DFT results

BN (P63/mmc), +2% biaxial strain in the (0001) plane, other dimensions held by rVV10 => average nearest-neighbor distance ⟨d_NN⟩ 1.482 angstrom, min. N–1NN distance 1.482 angstrom, d_max from N to its first coordination shell 1.482 angstrom
CoNiF4 (cobalt nickel fluoride) (Cmmm) by SevenNet-l3i5 (machine-learned potential) => average volume per atom 11.8 Å3/atom
TiSnSe4 (titanium tin selenide), 2D sheet by DFT-PBE (remark: doubtful) => electronic DOS in a window of about ±0.2 eV centered on the Fermi energy 0.209 states/eV per atom
Ga5AlAs6 (P3m1) by SevenNet-0+D3(BJ) (machine-learned potential) => average volume per atom 22.9 Å3/atom
HfV3Si8 (hafnium vanadium silicide) (Amm2), uniaxial strain ε = -1.5% along [001] by DFT-PBE => electronic DOS in a window of about ±0.4 eV centered on the Fermi energy 0.551 states/eV per atom
hcp La (P63/mmc), -1.6% biaxial strain in the (0001) plane by DFT-PBEsol => electronic DOS in a window of about ±0.2 eV centered on the Fermi energy 1.824 states/eV per atom, Fermi-surface average of v_F 3.823 10⁵ m/s, average in-plane stress (tensile positive) -0.778 GPa
ordered Sn0.25Si0.25Ge0.5 (P3m1), P3m1 atomic arrangement with 75% mixed pairs by PET-OMat-S (machine-learned potential) => total-energy difference E − E(ordered P31m) 20.40 meV/atom
intermetallic YAg (Pm-3m) by PET-OMat-S (machine-learned potential) => bulk modulus K 64 GPa [experiment: bulk modulus = 70.1 GPa (single crystal, from measured single-crystal elastic constants)]
Nb5MoN6 (niobium molybdenum nitride) (P-6m2), biaxially strained by +1.6% in the (0001) plane by DFT-PBEsol => average volume per atom 10.8 Å3/atom
CoZnRhO4 (cobalt zinc rhodium oxide) (P4_122) by PBE+U => formation energy per atom -1.38 eV/atom
Ga6AsSb5 (P3m1) by SevenNet-0 (machine-learned potential) => formation energy per atom -0.16 eV/atom
cubic PbTiO3 by DFT-r2SCAN => average volume per atom 12.1 Å3/atom [experiment: PbTiO3 (P4mm): volume = 12.63 Å³/atom (diffraction)]
ordered Zr0.5Ti0.5H (Pmmm) by SevenNet-0 (machine-learned potential) => min. optical phonon freq. at Γ (imag. as negative) 98.94 cm^-1
Ta2WN3 (P-62m) by revPBE (remark: without LO-TO splitting) => maximum zone-center phonon frequency (no LO-TO splitting) 642 cm^-1
marcasite-type RuAs2, biaxially strained by +1% in the (001) plane by DFT-PBE => d_max from Ru to its first coordination shell 2.507 angstrom, ε_zz (z normal to the (001) plane) -0.513 %
HfRhGe (P-62m) by PW91 => electronic DOS in a window of about ±0.2 eV centered on the Fermi energy 0.652 states/eV per atom
LaHO2 (P2_1/m), biaxially strained by -4.5% in the (001) plane by PBE+D3 => directionally averaged hole effective mass (harmonic mean) 3.040 mₑ
Na3AsSe4 (P-421c) by DFT-PBEsol => m_e* 0.48 mₑ
TiPt2NiSi4 (Pm), +0.75% uniaxial strain along [010] by DFT-PBE => electronic DOS in a window of about ±0.2 eV centered on the Fermi energy 0.567 states/eV per atom, total energy per atom referenced to zero strain 0.277 meV/atom, uniaxial normal stress (compression negative) 0.759 GPa
HfSn3O8 (Cmmm), -1.5% biaxial strain in the (001) plane by DFT-PBE => average volume per atom 12.4 Å3/atom
Sc2Te3 (scandium telluride), 2D sheet by DFT-r2SCAN (remark: without LO-TO splitting) => maximum zone-center phonon frequency (no LO-TO splitting) 252 cm^-1
HfMoN2 (hafnium molybdenum nitride) (P-3m1), biaxially strained by -0.8% in the (11-20) plane by DFT-r2SCAN => length of lattice vector a 2.946 angstrom, c lattice constant 5.706 angstrom, mass per unit volume 11.63 g/cc, average nearest-neighbor distance ⟨d_NN⟩ 2.219 angstrom, min. Hf–1NN distance 2.229 angstrom, d_max from Hf to its first coordination shell 2.232 angstrom
In5GaTe2Se4 (P3m1), +1.5% uniaxial strain along [11-20] by PET-OMat-S+D3(BJ) (machine-learned potential) => average volume per atom 30.5 Å3/atom
TiVGeSi3 (C2) by SCAN => theoretical band gap E_g 0.00 eV